First-principles data

When Mn4FePtNi4 intermetallic (space group P4/m) is calculated with DFT-PBEsol, the K_0 is 174 GPa.
We ran SCAN on F6NiSb (space group R-3) (at 6 gigapascals) and found that its density of states within about 0.2 eV of the Fermi energy is 0.227 states/eV per atom, its spin polarization near E_F is -85.55 % and its largest single-site spin moment (m_max) is 1.704 μ_B.
We ran DFT-PBEsol on Zr3N2 (space group R-3c) and found that its density of states within about 0.2 eV of the Fermi energy is 0.442 states/eV per atom.
We ran HSE12 on gold aluminum selenide (AuAlSe2) (space group I-42d) and found that its calculated lowest direct bandgap is 1.418 eV and its hole eff. mass (directional harmonic avg.) is 0.350 m0.
We ran r²SCANh on orthorhombic inverse perovskite OSiSr3 (applied [100]–[010] shear of +2.25%) and found that its calculated lowest direct bandgap is 0.976 eV. In experiments on OSiSr3 (Pnma), the optical gap is 0.84 eV (from a Tauc plot for a direct gap, at room temperature, by diffuse reflectance, on a pressed powder).
We ran DFT-PBEsol on MoW6 intermetallic (space group C2/m) (at 12 gigapascals) and found that its density of states within about 0.2 eV of the Fermi energy is 0.484 states/eV per atom.
When Pt2SSe5Sn (space group P3m1) (biaxial ε_∥ = +1%, (0001) plane) is calculated with rev-vdW-DF2, the density of states within about 0.2 eV of the Fermi energy is 0.175 states/eV per atom, the E(ε) − E(0) is 1.899 meV atom⁻¹ and the avg. in-plane stress (+ = tension) is 1.381 GPa.
We ran BEEF-vdW on BrCa3Cl2P (space group P4/mmm) and found that its elastic constant C33 is 90.39 GPa, its elastic constant C44 is 21.12 GPa, its Poisson's ratio ν_H in the Hill approximation is 0.219, its longitudinal wave speed c_L in a polycrystal is 5.302 km/s, its isotropic aggregate V_S is 3.179 km/s and its Debye temperature (elastic) is 344.6 K.
We ran DFT (LDA) on Ti2Nb2MoNi (space group P4mm) and found that its density of states within about 0.2 eV of the Fermi energy is 1.104 states/eV per atom.
When FeZn13 intermetallic (space group C2/m) (biaxial ε_∥ = +2.4%, (001) plane) is calculated with PET-OMat-S (machine-learned potential), the E(ε) − E(0) is 6.396 meV atom⁻¹ and the avg. in-plane stress (+ = tension) is 2.794 GPa.
We ran MS-PBEl on Ga2Se2Te (space group I41md) (remark: doubtful) and found that its average electron effective mass is 0.19 m0.
When Al4In2P5Sb (space group P3m1) is calculated with TASK, the hole eff. mass (directional harmonic avg.) is 0.306 m0.
When lithium silver yttrium selenide (Li3AgY4Se8) (space group P-3m1) is calculated with DFT-PBEsol, the K_0 is 49 GPa.
We ran HSE03 on Mn6NiBi2 (space group P-62m) (-3% biaxial strain in the (10-10) plane, other dimensions held) (remark: doubtful) and found that its spin polarization near E_F is 13.46 %.
When Br2HK (space group I4/mcm) (applied [001]–[100] shear of +3%) is calculated with PBE0, the calculated lowest direct bandgap is 6.174 eV.
We ran DFT-r2SCAN on Pu4LuCo3 intermetallic (space group I4/mcm) (remark: doubtful) and found that its K_0 is 63 GPa.
We ran DFT-r2SCAN on K2NaP (space group P63/mmc) and found that its elastic constant C13 is 9.59 GPa, its elastic constant C33 is 34.03 GPa, its elastic constant C44 is 10.85 GPa, its Poisson's ratio ν_H in the Hill approximation is 0.236, its longitudinal wave speed c_L in a polycrystal is 4.490 km/s and its isotropic aggregate V_S is 2.639 km/s.
We ran DFT-r2SCAN on Al2As3Ga2N (space group P-4m2) (biaxial ε_∥ = +1.5%, (001) plane) and found that its out-of-plane strain normal to (001) is -1.449 %.
We ran DFT-r2SCAN on CoPdAs (space group F-43m) and found that its formation energy from the elements is -0.08 eV atom⁻¹.
When strontium vanadium oxide (Sr3V2O8) (space group R-3m) (biaxial ε_∥ = -1.5%, (0001) plane) is calculated with DFT-r2SCAN (remark: doubtful), the hole eff. mass (directional harmonic avg.) is 1.968 m0.
We ran vdW-DF-cx on niobium gallium fluoride (NbGaF3) (space group Pm-3m) and found that its density of states within about 0.2 eV of the Fermi energy is 1.231 states/eV per atom.
When MnCo3 (space group P4/mmm) is calculated with MACE-MPA-0 (machine-learned potential), the lowest ω_opt(Γ) (< 0 if imaginary) is 109.5 1/cm.
When TiNbRu3Al3 intermetallic (space group Pmm2) is calculated with DFT-r2SCAN, the crystal density is 7.369 g/cm3, the mean nearest-neighbour distance is 2.575 Å, the a-axis length is 3.174 Å, the lattice parameter b is 4.277 Å, the length of lattice vector c is 8.713 Å and the average distance from the Nb site to its 14 nearest neighbors is 2.849 Å.
When BeHg3S2Te2 (space group R3m) (fixed BeCd3S2Te2 cell) is calculated with SG4, the elastic constant C44 is 7.95 GPa, the Poisson's ratio ν_H in the Hill approximation is 0.393, the longitudinal wave speed c_L in a polycrystal is 3.149 km/s, the isotropic aggregate V_S is 1.322 km/s and the Debye temperature (elastic) is 149.8 K.